DFT results

LDA run on Ti₅Pt₃Ni₂Ge₅ (C2, no. 5) finished: computed minimum direct band gap = 0.870 eV
optPBE-vdW run on UIr (P21/c), +4.5% uniaxial strain along [010] finished: magnetic moment per atom = 0.71 μ_B/atom; vs experiment: unstrained UIr (P21/c): saturation moment per atom = 0.25 μB (2 K, magnetisation along the easy axis)
PET-OMAD-S (machine-learned potential) run on AuGa₂PSe₂ (I4̄m2, no. 119) finished: Voigt–Reuss–Hill shear modulus = 26.38 GPa, VRH Young's modulus = 70.29 GPa, stiffness matrix element C11 = 105.0 GPa, stiffness matrix element C12 = 39.25 GPa, stiffness matrix element C13 = 60.31 GPa, stiffness matrix element C33 = 102.7 GPa
GLLB-SC run on CaPb₂Te₂Se (Immm, no. 71) finished: reciprocal of the direction-averaged inverse hole effective mass = 0.215 m₀